{"compound": "chalcopyrite ZnGeP2", "space_group": "I-42d", "system": "r2SCAN-optimized structure", "measured": "smallest direct gap = 2.34 eV (chalcopyrite, 298 K, at Gamma)", "method": "r²SCANh", "theoretical direct gap E_g^dir [eV]": 2.10}
{"compound": "ErBiW2O9", "space_group": "Pnma", "system": "r2SCAN-optimized structure", "method": "LC-ωPBE", "remark": "4f levels left out", "theoretical direct gap E_g^dir [eV]": 9.57}
{"compound": "AsI3", "space_group": "R-3", "system": "structure from r2SCAN with the rVV10 vdW correction", "method": "DD-RSH-CAM with spin-orbit coupling", "theoretical direct gap E_g^dir [eV]": 2.98}
{"compound": "double perovskite Cs2NaFeCl6", "measured": "optical gap = 2.1 eV (roughly, at room temperature, by optical absorption and photoluminescence, on a single crystal)", "method": "BLYP", "theoretical direct gap E_g^dir [eV]": 0.83}
{"compound": "Cs2W3O9(TeO3)", "space_group": "P63", "method": "AM05", "theoretical direct gap E_g^dir [eV]": 2.84}
{"compound": "orthorhombic LiGaS2", "system": "r2SCAN-optimized structure", "measured": "band gap = 4.15 eV", "method": "G0W0@PBE", "theoretical direct gap E_g^dir [eV]": 4.60}
{"compound": "tetragonal EuVO4", "space_group": "I41/amd", "system": "r2SCAN-optimized structure", "method": "LC-ωPBE", "theoretical direct gap E_g^dir [eV]": 8.82}
{"compound": "alpha-MgH2", "method": "PBE0", "theoretical direct gap E_g^dir [eV]": 6.52}
{"compound": "α-ZrW2O8", "measured": "optical gap = 4.0 eV (at an unstated temperature)", "method": "HSE06 hybrid DFT", "theoretical direct gap E_g^dir [eV]": 5.34}
{"compound": "BaSnS2", "space_group": "P21/c", "system": "structure from r2SCAN with the rVV10 vdW correction", "measured": "band gap = 2.4 eV (monoclinic)", "method": "r²SCAN0", "theoretical direct gap E_g^dir [eV]": 3.39}
{"compound": "Cr2SiO4", "space_group": "Fddd", "method": "MS2", "theoretical direct gap E_g^dir [eV]": 2.57}
{"compound": "chalcopyrite CuInS2", "measured": "band gap = 1.56 eV", "method": "AM05", "theoretical direct gap E_g^dir [eV]": 0.08}
{"compound": "CsSbSe2", "space_group": "P21/c", "system": "structure from r2SCAN with the rVV10 vdW correction", "method": "evGW0", "theoretical direct gap E_g^dir [eV]": 2.74}
{"compound": "delta-NaAsSe2", "system": "structure from r2SCAN with the rVV10 vdW correction", "measured": "NaAsSe2 (Pc): band gap = 1.75 eV (powder, optical absorption edge)", "method": "HSE06 with spin-orbit coupling", "theoretical direct gap E_g^dir [eV]": 1.62}
{"compound": "CaCl2-type CaBr2", "method": "HSE06 hybrid DFT", "theoretical direct gap E_g^dir [eV]": 5.85}
{"compound": "Pr2Te4O11", "space_group": "C2/c", "method": "r²SCAN0", "remark": "4f levels left out", "theoretical direct gap E_g^dir [eV]": 5.97}